Within DFT-HSE06, VHgAgO4 in C2/c, No. 15 is found to have a calculated min. direct gap of 2.90 eV.

Li2ZrO3 (lithium zirconate) in Fddd, No. 70 was studied in DFT-HSE06, where its calculated min. direct gap equals 5.84 eV and its bandgap calculated with spin–orbit coupling (SOC) equals 5.84 eV. In experiments on Li2ZrO3 (C2/c), the smallest direct gap is 5.5 eV (powder, UV-vis diffuse reflectance).